Calculated properties

compound  space group  system  theory  volume per atom [Å3/atom]  measured
SrMg2PAs  P3m1, no. 156  -  WC  23.7  -
dititanium nitride (Ti2N)  P-3m1, no. 164  -  DFT (PBEsol)  12.1  Ti2N (I41/amd): volume = 12.58 Å³/atom (diffraction)
Ba4SbTe2I  I4/mmm, no. 139  -  MS-PBEl  45.8  -
AsCl2Br  P1, no. 1  at 2 GPa  HSE06+D3  28.2  -
CrB-type YGe  -  -1.6% biaxial strain in the (001) plane  DFT-LDA  20.9  -
WMnFeAl  F-43m, no. 216  +2% biaxial strain in the (001) plane  BEEF-vdW  12.9  -
Pt2SeS  Fmmm, no. 69  -  r2SCAN meta-GGA  20.1  -
W3N  P6_322, no. 182  -  PET-OMat-S (machine-learned potential)  13.5  -
Zr3PdPtNiAl3  P-6, no. 174  -  r2SCAN meta-GGA  17.1  -
beta-tungsten diphosphide  -  -2% biaxial strain in the (001) plane  DFT (PBEsol)  14.1  unstrained WP2 (Cmc21): volume = 14.64 Å³/atom (diffraction)
Nb6WZn  I4/mmm, no. 139  -  SG4  16.9  -
tungsten (W)  P6/mmm, no. 191  -  r2SCAN meta-GGA  16.3  W (Im-3m): volume = 15.85 Å³/atom (298 K, diffraction)
BaCa3Ge8  R32, no. 155  -1.5% uniaxial strain along [0001]  DFT (PBEsol)  24.1  -
BAlAs2  Pmm2, no. 25  -1.5% biaxial strain in the (001) plane  SCAN+rVV10  17.5  -
In4GaP4Sb  Imm2, no. 44  at 4.5 GPa  DFT (PBEsol)  24.3  -
V4C2SSe  P-6m2, no. 187  -  HSE03+SOC  11.6  -